DFT results

Calculations on Li16Nb2N8O in R-3 (+1.5% biaxial strain in the (11-20) plane) with GGA-PBE yield a V/N of 9.9 Å3/atom.
Calculations on In2AgIrBa in I4mm (ε_[110] = +1%, uniaxial) with r²SCAN yield a V/N of 25.5 Å3/atom.
With WC, we obtain for ordered Ga0.5Al0.5Sb in P-4m2 a V/N of 28.9 Å3/atom.
Calculations on MgO in Fm-3m with PET-MAD-S 1.6 (machine-learned potential) yield a V/N of 9.3 Å3/atom. When it is measured, the volume is 9.34 Å³/atom (diffraction).
With PET-MAD-S 1.6 (machine-learned potential), we obtain for HfSiO4 in Cmmm (+1.2% equibiaxial strain in (001)) a V/N of 10.3 Å3/atom. In the lab, unstrained HfSiO4 (I41/amd) shows a volume of 10.73 Å³/atom (diffraction).
With r²SCAN, we obtain for Sn2CGe in P-4m2 a V/N of 21.9 Å3/atom.
With GGA-PBE, we obtain for TaLuO4 in P-4m2 (at a pressure of 4.5 GPa) a V/N of 10.9 Å3/atom. In experiments on TaLuO4 (P2/c) at ambient pressure, the volume is 11.92 Å³/atom (diffraction).
With PET-OMat-S (machine-learned potential), we obtain for LaZn2AlAs in P4/nmm a V/N of 20.7 Å3/atom.